Computed values

Formula; Symmetry; observed; Functional; Average volume per atom [Å³/atom]
C16 Zr2Ni; I4/mcm, no. 140; volume = 18.32 Å³/atom (diffraction); r2SCAN0; 18.6
Ag2GeS3; Cmc21; volume = 22.06 Å³/atom (diffraction); r2SCANh; 22.4
B33 ZrPd; -; -; r2SCAN0; 18.8
Nb4AlC3; P63/mmc, no. 194; -; revPBE; 13.2
zinc germanate; R-3, no. 148; volume = 13.41 Å³/atom (diffraction); DFT-HSE06; 13.4
hypodiboric acid; P21/c, no. 14; volume = 8.98 Å³/atom (273 K, diffraction); DFT-PBEsol; 9.6
RbPb2Cl5; P21/c; -; RPBE; 39.0
rock salt ytterbium monophosphide; -; volume = 21.39 Å³/atom (diffraction); DFT-PBE; 22.1
t-zirconium oxide; -; volume = 11.13 Å³/atom (diffraction); r2SCAN+D4; 11.2
Cs2TeI6; Fm-3m; -; DFT-PBEsol; 43.4
europium iron garnet (Eu3Fe5O12); -; volume = 12.20 Å³/atom (diffraction); DFT-PBE; 12.3
omeiite (OsAs2); Pnnm; volume = 16.82 Å³/atom (diffraction); AM05; 16.7